First-principles data

At the HSE06@PBE level, Al5As5GaP (space group #8) (lattice fixed to that of InAl5PAs5) shows a calculated smallest direct gap of 2.209 eV.
According to PBE+D3(BJ), CaCdCl4 (space group P2/m) has a calculated smallest direct gap of 3.796 eV.
According to PBE0@PBE, Ba2O6SnZr (space group #225) has a calculated smallest direct gap of 6.747 eV. In the lab, BaZr0.5Sn0.5O3 (alloy, Pm-3m) shows a band gap of 4.2 eV (UV-vis diffuse reflectance at room temperature).
According to GW (G₀W₀@PBE), O5TaV (space group #8) has a calculated smallest direct gap of 3.408 eV.
According to PBE0@PBE, Sb2S3 (antimony sulfide) (space group #12) (under biaxial strain of +1.5% in the (001) plane) has a calculated smallest direct gap of 1.881 eV. As measured, unstrained Sb2S3 (Pnma) has a smallest direct gap of 1.72 eV (single crystal, direct, optical absorption).
According to GFN1-xTB (tight binding), 21R-silicon carbide (uniaxially strained by -2% along [1-100]) has a calculated smallest direct gap of 2.935 eV. As measured, unstrained SiC (cubic, F-43m) has a smallest direct gap of 6.0 eV (300 K).
According to PBEsol, ordered ZnSe0.5Te0.5 (space group #115) (under biaxial strain of -0.5% in the (100) plane) has a calculated smallest direct gap of 0.896 eV. When unstrained ZnSe0.5Te0.5 (alloy, F-43m) is measured, the band gap is 2.12 eV.
At the GW (G₀W₀@PBE) level, TiO2 (titania) (space group #154) (under biaxial strain of +2.4% in the (11-20) plane) shows a calculated smallest direct gap of 5.534 eV. In the lab, unstrained TiO2 (anatase, I41/amd) shows a smallest direct gap of 3.5 eV.